Simulation summary

compound & symmetry & case & method & remark & calculated band gap E$_g$ [eV] & measured \\
\hline
monoclinic ordered In$_{0.75}$Ga$_{0.25}$P & Cm & - & GGA-PBEsol & - & 0.65 & In0.75Ga0.25P (P63mc): band gap 1.6 eV (nanostructure, 10 K, photoluminescence assigned to band-to-band emission) \\
V3B4 & Immm & -1% biaxial strain in the (010) plane & r²SCAN & - & 0.00 & - \\
rock salt calcium sulphide & - & +2.25% shear strain between [110] and [001] & GW (G0W0@PBE) & - & 4.12 & unstrained CaS (Fm-3m): band gap 4.4 eV \\
germanium carbide & - & isolated sheet, -0.8% uniaxial strain along a shortest lattice vector & HSEsol & - & 2.87 & - \\
orthorhombic bismuth selenoiodide & Pnma & - & LDA & - & 1.39 & band gap 1.32 eV (SbSI type) \\
monoclinic Na$_2$CoFeF$_6$ & C2/m & - & r²SCAN & doubtful: so small a gap may close between the k-points & 0.08 & - \\
rhombohedral ordered TiTa$_{0.5}$Nb$_{0.5}$Co$_4$ & R3m & +1.5% uniaxial strain along [11-20] & GGA-PBEsol & - & 0.00 & - \\
hexagonal LaAgCu & P-6m2 & +2.25% shear strain between [1-100] and [11-20] & revPBE & - & 0.00 & - \\
Na2CdSnTe4 & I-42m & - & HSE06@PBE & - & 0.85 & - \\
cubic K2SnBr6 & Fm-3m & - & PBE0@PBE & - & 2.99 & - \\
cubic HfIn$_3$N$_4$ & Pm-3m & - & r²SCAN & - & 0.00 & - \\
4H-gallium(II) selenide & - & - & HSE06@PBE & - & 1.55 & GaSe (P63mc): band gap 2.3 eV (film, 3 layers, 77 K, scanning tunnelling spectroscopy) \\
monoclinic GaAl$_2$N$_3$ & Cm & +1% uniaxial strain along [100] & HSE06@PBE & - & 4.39 & GaAl2N3 (alloy, P63mc): band gap 4.87 eV (film, optical transmittance and reflectance) \\
tetragonal ordered Sc$_{0.5}$In$_{0.5}$N & P4/mmm & +0.5% uniaxial strain along [001] & HSEsol & - & 1.70 & - \\
WMoS2Se2 & P-6m2 & - & optB88-vdW & - & 0.81 & WMoS2Se2 (alloy, P63/mmc): optical gap 1.74 eV (nanostructure, UV-Vis absorbance) \\
rhombohedral ordered Na$_{0.5}$Li$_{0.5}$Cl$_{0.5}$Br$_{0.5}$ & R3m & at 1 GPa & GGA-PBE & - & 4.60 & - \\